## TiReS3Se (space group P3m1)
optB88-vdW results
volume: 19.2 Å³ per atom

## calcium peroxide (CaO2) (space group Immm), ε_biax = -1.5% in the (100) plane
DFT (PBEsol) results
remark: without LO-TO splitting
top optical phonon: 904 cm⁻¹

## tetrataenite (NiFe), [100] axis strained uniaxially by -1.5%
TPSS results
density of states within about 0.2 eV of the Fermi level: 0.604 states/eV per atom
spin polarisation near the Fermi level: -38.77 %
largest spin moment on one atom: 2.618 μB
energy relative to the unstrained cell: 3.032 meV/atom
uniaxial stress, positive in tension: -5.247 GPa
expt.: unstrained NiFe (alloy, Fm-3m): ordered moment = 2.6 μB (for Fe, neutron diffuse scattering)

## mercuric fluoride (HgF2) (space group Pnma), [100] axis strained uniaxially by +1%
DFT (PBEsol) results
lowest optical phonon at the zone centre (negative if imaginary): 35.07 cm⁻¹

## Zn3HgS4 (space group Cmmm)
DFT (PBEsol) results
density: 6.372 g/cm³
mean distance to the nearest neighbour: 2.485 Å
lattice constant a: 7.426 Å
lattice constant b: 10.18 Å
lattice constant c: 3.621 Å
mean distance from the Zn site to its 6 nearest neighbours: 2.549 Å

## Cu3Sn (space group Immm)
HSE06 hybrid DFT results
density of states within about 0.4 eV of the Fermi level: 0.193 states/eV per atom

## EuAg2Zn2 (space group I4/mmm), on the lattice of CaAg2Zn2
DFT (PBEsol) results
remark: without LO-TO splitting
top optical phonon: 214 cm⁻¹

## Mg4STe3 (space group Cm)
r2SCAN meta-GGA results
remark: without LO-TO splitting
top optical phonon: 326 cm⁻¹

## SrPt2Ga3 (space group P6/mmm)
mBEEF results
density of states within about 0.2 eV of the Fermi level: 0.577 states/eV per atom

## Ta3Nb2Au (space group P4/mmm)
DFT (PBEsol) results
elastic constant C33: 280.1 GPa
elastic constant C44: 54.68 GPa
Drude plasma energy (mean over directions): 5.250 eV
Drude plasma energy (in the basal plane): 5.812 eV
Drude plasma energy (along c): 3.889 eV
resistivity times mean free path, ρλ (mean over directions): 8.864 10⁻¹⁶ Ω m²

## HfRhPdSn (space group F-43m)
r2SCAN-L results
energy of formation: -0.68 eV per atom

## silver aluminate (AgAlO2) (space group Pna21), ε_biax = -2.4% in the (001) plane
HISS+SOC results
calculated band gap: 3.27 eV
expt.: unstrained AgAlO2 (Pna21): band gap = 2.95 eV (powder)

## In3AlNP3 (space group Cm), under +3.6% shear between [001] and [010]
r2SCAN+D3(BJ)-ATM results
energy relative to the unstrained cell: 3.610 meV/atom
shear stress: 1.528 GPa

## CsAgPo (space group P4/nmm), ε_biax = +3% in the (001) plane
HSE06 hybrid DFT results
lowest optical phonon at the zone centre (negative if imaginary): 26.03 cm⁻¹

## Rb5NaH6 (space group P-62m)
optB88-vdW results
mean electron mass: 0.62 electron masses

## Ti6Al3CN2 (space group C2/m), on the lattice of Hf6Al3CN2
HSE06 hybrid DFT results
calculated band gap: 0.00 eV

## Sn3Se4Te2 (space group P-3m1), [11-20] axis strained uniaxially by -0.8%
r2SCAN+D3(BJ) results
lowest optical phonon at the zone centre (negative if imaginary): 16.78 cm⁻¹

## GaAlN2 (space group P-4m2), at p = 2.5 GPa
HSE06 hybrid DFT results
calculated smallest direct gap: 4.176 eV

## La3SnP4 (space group Pm-3m)
PET-OMAD-S (machine-learned potential) results
remark: doubtful: the cell and its end members may not have kept one structure
energy of mixing from SnP and LaP in the Fm-3m structure: 40.46 meV/atom

## PdAu2In (space group P4/mmm)
PET-OMAD-S (machine-learned potential) results
remark: without LO-TO splitting
top optical phonon: 162 cm⁻¹

## mercury telluride (HgTe) (space group P3221)
M08-SO results
calculated smallest direct gap: 2.589 eV
expt.: HgTe (F-43m): band gap = 0 eV (a semimetal, at an unstated temperature)

## SrLa2TiO6 (space group R-3), fixed CaLa2TiO6 cell
GW (G0W0@PBE) results
calculated band gap: 5.35 eV

## titanium monoboride (TiB) (space group P21/m)
DFT (PBEsol) results
volume: 10.4 Å³ per atom
expt.: TiB (Pnma): volume = 10.67 Å³/atom (diffraction)

## Y4Pd3PtBi4 (space group P-43m)
r2SCAN meta-GGA results
bulk modulus: 88 GPa